First-principles data

When Au3Li (No. 123) is calculated with PET-OMAD-S (machine-learned potential), the cell volume per atom is 16 Å³/atom. When Au3Li (Pm-3m) is measured, the volume is 15.68 Å³/atom (diffraction).

We ran LAK on Tl2SBr2Cl4 (No. 139) and found that its cell volume per atom is 28 Å³/atom.

When RuB2 (Pmmn) (-0.5% biaxial strain in the (010) plane) is calculated with PBEsol, the cell volume per atom is 9 Å³/atom. In experiments on unstrained RuB2 (Pmmn), the volume is 8.97 Å³/atom (diffraction).

When Na2ClBr (R-3m) is calculated with r2SCAN+rVV10, the cell volume per atom is 23 Å³/atom.

We ran PBE0 on Zn2SnO4 (No. 65) and found that its cell volume per atom is 12 Å³/atom.

When PbSnSTe (No. 10) is calculated with PBEsol, the cell volume per atom is 28 Å³/atom.

When D022 MoNi3 is calculated with EAM (force field), the cell volume per atom is 12 Å³/atom. In experiments on MoNi3 (Pmmn), the volume is 11.90 Å³/atom (diffraction).

When BaZn2N2 (No. 164) is calculated with HSE06, the cell volume per atom is 15 Å³/atom.

When YMn2Si2 (No. 69) is calculated with PBEsol, the cell volume per atom is 15 Å³/atom.

When Si3GeSn2 (No. 156) is calculated with GFN1-xTB (tight binding), the cell volume per atom is 26 Å³/atom.

When BTe (No. 166) is calculated with r2SCAN+D3(BJ), the cell volume per atom is 21 Å³/atom.

We ran vdW-DF3-opt2 on Hf2PtS3Se3 (P3m1) and found that its cell volume per atom is 22 Å³/atom.

We ran HSE06 on ordered CaCuSi0.5Ge0.5 (No. 187) (remark: doubtful: it relaxed to a cell whose proportions differ from the given one's by over 8%) and found that its cell volume per atom is 21 Å³/atom.

When Sc2Ru3In (No. 65) is calculated with r2SCAN+SOC, the cell volume per atom is 16 Å³/atom.

We ran HSE06+D3 on O1-NiO2 (P-3m1) (+0.8% uniaxial strain along [1-100]) and found that its cell volume per atom is 10 Å³/atom.

When ScVO2Br2 (No. 25) is calculated with rVV10, the cell volume per atom is 19 Å³/atom.